Computed values

formula; symmetry; case; method; result; expt.
trigonal Cd2CaP2; P-3m1; antimony at the calcium position, 1 in 6; WC; "theoretical largest eigenvalue gap in the neighborhood of the Fermi level 0.738 eV; theoretical highest occupied to lowest unoccupied eigenvalue gap 0.000 eV"; undoped Cd2CaP2 (P-3m1): band gap = 1.58 eV (powder, photoluminescence)
trigonal SnO2; P3221; -; DFT (LDA); cell volume per atom 14.7 Å³/atom; SnO2 (P42/mnm): volume = 11.92 Å³/atom (diffraction)
MgCu2; Fd-3m; neutral Cu vacancy, 24-atom cell; DFT-r2SCAN; "average outward displacement of the defect's nearest neighbors -0.041 Å; maximum host-atom displacement 0.041 Å"; -
rhombohedral SnZrMn2O6; R3; -; DFT-PBEsol; "a 5.349 Å; unit-cell parameter c 14.28 Å"; -
GeSi3O8; P2/m; neutral Si vacancy (site 1 of 2), 48-atom cell, from the pure elements; DFT-PBEsol; E_f 14.38 eV; -
AlGaN2; R-3m; -; DFT-PBE; "polycrystalline shear modulus in the Voigt-Reuss-Hill approximation 164.6 GPa; polycrystalline Young's modulus (Hill) 399.1 GPa; ν (Hill average) 0.213; vL (polycrystal) 8.892 km/s; isotropic aggregate VS 5.371 km/s; Debye temperature (elastic) 847.5 K"; -
hexagonal ordered Hf0.5Zr0.5(11-20) surface; P-6m2; 6.4 Å film; DFT-PBE; E_surf 1.76 J/m^2; -
orthorhombic NbGaO4(010) surface; Cmmm; 6.7 Å film; HSE06@PBE; CBM depth below vacuum 3.63 eV; -
orthorhombic MoTaC2; Imm2; -; PET-OMAD-S (machine-learned potential); E_f -0.30 eV atom⁻¹; -
tetragonal NbSi2C3; I-4m2; -; DFT-PBE; electronic density of states near the Fermi level (within about 0.4 eV) 0.380 states/eV per atom; -
rutile MgF2; P42/mnm; (100) surface, 4.7 Å film; PBEsol+D3; valence band maximum below the vacuum level 9.15 eV; -
B1 ScN(110) surface; -; 8.0 Å film; DFT-PBE; electronic density of states near the Fermi level (within about 0.2 eV) 0.109 states/eV per atom; -